Q: What does r2SCAN give for Bi1 Cl6 Cs2 Na1 (Fm-3m)?
A: The calculated maximum gap around the Fermi energy is 4.190 eV and the calculated highest occupied to lowest unoccupied eigenvalue gap is 4.190 eV.
As measured, it has an optical gap of 3.1 eV (powder, diffuse reflectance).

Q: What does PET-OMAD-S (machine-learned potential) give for As1 Ge1 Y2 (Cmcm)?
A: The formation enthalpy is -1.26 eV per atom.

Q: What does GAM give for MgTiAuAg (F-43m) (remark: doubtful: it includes the strain energy of another functional's geometry)?
A: The formation enthalpy is -0.02 eV per atom.

Task: estimate the HSE06+D3(BJ) result for a neutral Se-on-Te antisite (site 2 of 4) in Hf4SSe3Te4 (Pm) (24-atom cell).
Answer: calculated maximum gap around the Fermi energy 0.434 eV and calculated highest occupied to lowest unoccupied eigenvalue gap 0.434 eV

Task: estimate the HSEsol result for B4 Fe7 Pd1 (Imma) (middle impurity pair) (remark: doubtful: it includes the strain energy of another functional's geometry).
Answer: pair interaction energy E_int (negative values indicate attraction) -0.131 eV

Task: estimate the r2SCAN result for In2 Sb1 Ti5(1 0 0) (I4/mmm) (film thickness 10.4 Å).
Answer: average nearest-neighbor distance 2.867 Å, vertical distance between the film's topmost and bottommost nuclei 8.782 Å and shortest interatomic distance d_min 2.785 Å

Q: What does MACE-MPA-0 (machine-learned potential) give for Cd1 Hg2 Se1 Te2 (Imm2)?
A: The average volume per atom is 34.8 Å3/atom.

Task: estimate the SCAN+rVV10 result for Au1 Ba2 Br1 O2(11-20) (R-3m) (film thickness 4.3 Å) (remark: doubtful: it includes the strain energy of another functional's geometry).
Answer: surface energy γ 0.54 J/m²

Task: estimate the r2SCAN+D3(BJ)-ATM+SOC result for Cd1 Hg1 S3 Zn1 (Cc).
Answer: average volume per atom 23.1 Å3/atom

Q: What does r2SCAN+D3(BJ)-ATM+SOC give for a Ca dopant on a Sr site (9-fold site) in Cu2 O7 Sr3 (I4/mmm) (substituted fraction x = 1/12) (remark: doubtful: it includes the strain energy of another functional's geometry)?
A: The substitution energy is 0.03 eV.

Q: What does PBEsol give for Se substituting for S (next to 6 Y) in SrY2S3 (P-3m1) (1 in 12)?
A: The substitution energy is 0.65 eV.

Q: What does rVV10 give for a two-dimensional (2D) nanosheet of orthorhombic SiP2 (Pnma) (1-layer slab)?
A: The CBM depth below vacuum is 4.27 eV.

Task: estimate the LDA result for ordered Ba0.5Sr0.5Te(11-20) (R3m) (film thickness 11.7 Å).
Answer: CBM depth below vacuum 2.62 eV

Task: estimate the r2SCAN+D3(BJ)-ATM result for In1 Rh4 Se8(0 0 1) (F-43m) (film thickness 10.5 Å).
Answer: electronic DOS in a window of about ±0.2 eV centered on the Fermi energy 0.499 states/eV per atom

Task: estimate the SevenNet-l3i5 (machine-learned potential) result for Pd2 Si1(1 0 0) (P4/nmm) (film thickness 5.6 Å).
Answer: surface energy γ 1.06 J/m²

Task: estimate the r2SCAN result for ordered Sn0.25Ge0.25Si0.5O2 (P1).
Answer: average volume per atom 16.4 Å3/atom